Computed values

Compound  Space group  Case  Method  Remark  Result  measured
ZrTaNb2N4  R-3m, rhombohedral  -  MACE-MPA-0 (machine-learned potential)  -  single-crystal elastic constant C44 137.9 GPa  -
Mg3BiH3  Pm-3m, cubic  -  PBEsol  -  single-crystal elastic constant C44 18.06 GPa; isotropic Poisson ratio (VRH) 0.239; longitudinal sound speed in the polycrystalline material 4.623 km/s; polycrystalline transverse sound velocity 2.706 km/s; elastic Debye temperature θ_D 323.4 K  -
In2CO  P3m1, trigonal  -  SevenNet-l3i5 (machine-learned potential)  -  single-crystal elastic constant C44 41.51 GPa; isotropic Poisson ratio (VRH) 0.326; longitudinal sound speed in the polycrystalline material 4.758 km/s; polycrystalline transverse sound velocity 2.416 km/s; elastic Debye temperature θ_D 314.7 K  -
Nb2CrCo3  P6_3/mmc, hexagonal  -  PET-OMat-S (machine-learned potential)  -  single-crystal elastic constant C44 80.77 GPa; isotropic Poisson ratio (VRH) 0.292; longitudinal sound speed in the polycrystalline material 6.102 km/s; polycrystalline transverse sound velocity 3.304 km/s; elastic Debye temperature θ_D 467.5 K  -
Sn2Si2CGe3  R3m, rhombohedral  -  PET-OMat-S (machine-learned potential)  -  single-crystal elastic constant C44 32.13 GPa; isotropic Poisson ratio (VRH) 0.375; empirical Vickers hardness estimate 2.452 GPa  -
Mg2TiGeO6  R3, rhombohedral  -  MACE-MPA-0 (machine-learned potential)  -  single-crystal elastic constant C44 69.94 GPa; isotropic Poisson ratio (VRH) 0.278; longitudinal sound speed in the polycrystalline material 7.932 km/s; polycrystalline transverse sound velocity 4.401 km/s; elastic Debye temperature θ_D 669.6 K  -
Ta2TiC2Si  I4mm, tetragonal  -  MACE-MPA-0 (machine-learned potential)  -  single-crystal elastic constant C44 45.88 GPa; isotropic Poisson ratio (VRH) 0.318; longitudinal sound speed in the polycrystalline material 5.631 km/s; polycrystalline transverse sound velocity 2.909 km/s; elastic Debye temperature θ_D 406.9 K  -
Ti2NbN2  R3m, rhombohedral  -  PET-OMAD-S (machine-learned potential)  -  single-crystal elastic constant C44 76.67 GPa; isotropic Poisson ratio (VRH) 0.318; longitudinal sound speed in the polycrystalline material 7.304 km/s; polycrystalline transverse sound velocity 3.771 km/s; elastic Debye temperature θ_D 560.1 K  -
ZrCrN2  P-6m2, hexagonal  -  MACE-MPA-0 (machine-learned potential)  -  single-crystal elastic constant C44 41.62 GPa; isotropic Poisson ratio (VRH) 0.315; longitudinal sound speed in the polycrystalline material 6.833 km/s; polycrystalline transverse sound velocity 3.554 km/s; elastic Debye temperature θ_D 540.9 K  -
MgAs2O6  P42/mnm  -  MACE-MPA-0 (machine-learned potential)  -  single-crystal elastic constant C44 113.1 GPa; isotropic Poisson ratio (VRH) 0.236  -
Ba2AsNbO6  P4/mmm  -  MACE-MPA-0 (machine-learned potential)  -  single-crystal elastic constant C44 59.22 GPa; isotropic Poisson ratio (VRH) 0.269; longitudinal sound speed in the polycrystalline material 5.717 km/s; polycrystalline transverse sound velocity 3.212 km/s; elastic Debye temperature θ_D 434.5 K  -
AgCuIn  P3m1, trigonal  -  MACE-MPA-0 (machine-learned potential)  -  single-crystal elastic constant C44 18.31 GPa; isotropic Poisson ratio (VRH) 0.414; longitudinal sound speed in the polycrystalline material 3.179 km/s; polycrystalline transverse sound velocity 1.217 km/s; elastic Debye temperature θ_D 155.8 K  -
In2Ga3AlN6  P3m1, trigonal  -  PET-MAD-S 1.6 (machine-learned potential)  -  single-crystal elastic constant C44 69.06 GPa  -
YAlN2  P3m1, trigonal  -  PET-OMat-S (machine-learned potential)  -  single-crystal elastic constant C44 39.33 GPa; isotropic Poisson ratio (VRH) 0.357; longitudinal sound speed in the polycrystalline material 6.666 km/s; polycrystalline transverse sound velocity 3.147 km/s; elastic Debye temperature θ_D 432.4 K  -
In2GaAlSb4  P-4m2, tetragonal  -  MACE-MPA-0 (machine-learned potential)  -  single-crystal elastic constant C44 28.26 GPa; isotropic Poisson ratio (VRH) 0.303; empirical Vickers hardness estimate 3.111 GPa; longitudinal sound speed in the polycrystalline material 3.763 km/s; polycrystalline transverse sound velocity 2.002 km/s; elastic Debye temperature θ_D 207.9 K  -
HgZnSTe  P3m1, trigonal  -  Stillinger-Weber (force field)  -  single-crystal elastic constant C44 20.52 GPa; isotropic Poisson ratio (VRH) 0.366; longitudinal sound speed in the polycrystalline material 3.918 km/s; polycrystalline transverse sound velocity 1.800 km/s; elastic Debye temperature θ_D 203.8 K  -
Ag5InSbO6  P312, trigonal  -  MACE-MPA-0 (machine-learned potential)  -  single-crystal elastic constant C44 17.05 GPa  -
Mg2TiHfO6  R3, rhombohedral  -  MACE-MPA-0 (machine-learned potential)  -  single-crystal elastic constant C44 68.07 GPa; isotropic Poisson ratio (VRH) 0.277; longitudinal sound speed in the polycrystalline material 6.820 km/s; polycrystalline transverse sound velocity 3.788 km/s; elastic Debye temperature θ_D 561.1 K  -
ScAlO3  R32, rhombohedral  -  SevenNet-l3i5 (machine-learned potential)  -  single-crystal elastic constant C44 90.53 GPa; isotropic Poisson ratio (VRH) 0.290; longitudinal sound speed in the polycrystalline material 9.162 km/s; polycrystalline transverse sound velocity 4.984 km/s; elastic Debye temperature θ_D 759.8 K  ScAlO3 (Pnma): longitudinal speed of sound = 9.25 km/s (polycrystal, bulk density 4.15 g/cm3), transverse speed of sound = 4.86 km/s (polycrystal, bulk density 4.15 g/cm3)
Au  Fm-3m  -  RPBE  -  single-crystal elastic constant C44 22.18 GPa; isotropic Poisson ratio (VRH) 0.437; longitudinal sound speed in the polycrystalline material 2.835 km/s; polycrystalline transverse sound velocity 0.947 km/s; elastic Debye temperature θ_D 121.3 K  C44 = 42.6 GPa (single crystal, 300 K), Poisson's ratio = 0.42 (fcc, as drawn), longitudinal speed of sound = 3.24 km/s (polycrystal, 295 K), transverse speed of sound = 1200 m/s, or 1.2 km/s (293 K, hard-drawn), Debye temperature = 165 K (fcc, 0 K, calorimetric)
TaW2N3  P-6m2, hexagonal  -  PET-OMat-S (machine-learned potential)  -  single-crystal elastic constant C44 107.3 GPa; isotropic Poisson ratio (VRH) 0.311; longitudinal sound speed in the polycrystalline material 5.905 km/s; polycrystalline transverse sound velocity 3.093 km/s; elastic Debye temperature θ_D 469.2 K  -
PbSi4C5  R3m  -  SevenNet-l3i5 (machine-learned potential)  -  single-crystal elastic constant C44 83.86 GPa  -
NiPt2  Fm-3m  -  PBE  -  single-crystal elastic constant C44 39.09 GPa; maximum atom-resolved spin moment 0.889 Bohr magnetons  -
BaSrGe2O6  P4/mmm  -  rigid-ion Morse (force field)  -  single-crystal elastic constant C44 156.5 GPa  -
Zn2SnGeO6  R3, rhombohedral  -  SevenNet-0 (machine-learned potential)  -  single-crystal elastic constant C44 13.51 GPa; isotropic Poisson ratio (VRH) 0.405; longitudinal sound speed in the polycrystalline material 5.445 km/s; polycrystalline transverse sound velocity 2.174 km/s; elastic Debye temperature θ_D 328.4 K  -
SnSi3C2Ge2  P3m1, trigonal  -  PET-MAD-S 1.6 (machine-learned potential)  -  single-crystal elastic constant C44 47.53 GPa; isotropic Poisson ratio (VRH) 0.265; empirical Vickers hardness estimate 8.821 GPa; longitudinal sound speed in the polycrystalline material 6.322 km/s; polycrystalline transverse sound velocity 3.574 km/s; elastic Debye temperature θ_D 461.2 K  -
InAs  P6_3mc, hexagonal  lattice parameters set to InSb values  vdW-DF-C09  doubtful  single-crystal elastic constant C44 16.92 GPa; isotropic Poisson ratio (VRH) 0.090; longitudinal sound speed in the polycrystalline material 3.082 km/s; polycrystalline transverse sound velocity 2.068 km/s; elastic Debye temperature θ_D 205.0 K  unstrained InAs (F-43m): Poisson's ratio = 0.3, longitudinal speed of sound = 4.35 km/s, transverse speed of sound = 2.35 km/s; unstrained InAs (zincblende, F-43m): Debye temperature = 250.9 K (0 K, calorimetric)
Cd2Hg2S3Te  P3m1, trigonal  -  Stillinger-Weber (force field)  -  single-crystal elastic constant C44 23.61 GPa  -
ordered InP0.5As0.5  P3m1, trigonal  -  LDA  -  single-crystal elastic constant C44 24.57 GPa; isotropic Poisson ratio (VRH) 0.298; empirical Vickers hardness estimate 4.554 GPa; longitudinal sound speed in the polycrystalline material 4.432 km/s; polycrystalline transverse sound velocity 2.377 km/s; elastic Debye temperature θ_D 266.4 K  -
Ba2LiScO4  P4/mmm  -  SevenNet-0 (machine-learned potential)  -  single-crystal elastic constant C44 23.13 GPa; isotropic Poisson ratio (VRH) 0.260; longitudinal sound speed in the polycrystalline material 5.100 km/s; polycrystalline transverse sound velocity 2.906 km/s; elastic Debye temperature θ_D 368.6 K  -
YScInN3  P3m1  -  MACE-MPA-0 (machine-learned potential)  -  single-crystal elastic constant C44 81.93 GPa; isotropic Poisson ratio (VRH) 0.254; longitudinal sound speed in the polycrystalline material 6.867 km/s; polycrystalline transverse sound velocity 3.941 km/s; elastic Debye temperature θ_D 552.8 K  -
FeCoNi  P3m1  -  EAM (force field)  -  single-crystal elastic constant C44 48.96 GPa; isotropic Poisson ratio (VRH) 0.340; longitudinal sound speed in the polycrystalline material 5.179 km/s; polycrystalline transverse sound velocity 2.548 km/s; elastic Debye temperature θ_D 381.0 K  FeCoNi (Fm-3m): Poisson's ratio = 0.35 (polycrystal)